crystal, space group, case, experiment, theory, remark, top zone-centre optical mode [cm-1]
Au3InSb2, I4/mmm, -, -, rev-vdW-DF2, without LO-TO splitting, 138
YCu3B2, P6/mmm, -, -, PET-OMat-S (machine-learned potential), without LO-TO splitting, 410
NbMoN, P31m, -, -, MACE-MPA-0 (machine-learned potential), without LO-TO splitting, 484
Zn2C, P63/mmc, -, -, GGA-PBEsol, without LO-TO splitting, 453
ZnCrF6, R-3, "under uniaxial strain of +2.4% in the [0001] direction, other dimensions fixed", -, MACE-MPA-0 (machine-learned potential), without LO-TO splitting, 559
B3GaN4, P3m1, -, -, GGA-PBEsol, without LO-TO splitting, 1216
YVN2, R-3m, -, -, HSE, without LO-TO splitting, 616
Ir3ZnGa2, P4/mmm, -, -, r²SCAN, without LO-TO splitting, 255
2H-WS2, P63/mmc, -, "highest zone-centre phonon 438.3 cm⁻¹ (powder, 300 K, infrared reflectance)", r2SCAN+D3(BJ), without LO-TO splitting, 444
Cd4HgSeTe4, I-4, -, -, PET-MAD-S 1.6 (machine-learned potential), without LO-TO splitting, 165
ZrSn2S4Se2, Cm, ε_biax = +1.5% in the (010) plane, -, rVV10, without LO-TO splitting, 306
PbSi5C6, Pmm2, -, -, GFN1-xTB (tight binding), without LO-TO splitting, 839
BaSb2Al2O7, R32, uniaxially strained by +1.2% along [11-20], -, r²SCAN, without LO-TO splitting, 997
ordered ScTe0.5S0.5, R3m, -, -, BEEF-vdW, without LO-TO splitting, 316
ordered In0.4Al0.6Sb, R3m, -, -, GGA-PBEsol, without LO-TO splitting, 318
CNH6F, R3m, ε_biax = +1.5% in the (0001) plane, -, HSE06+D3, without LO-TO splitting, 3158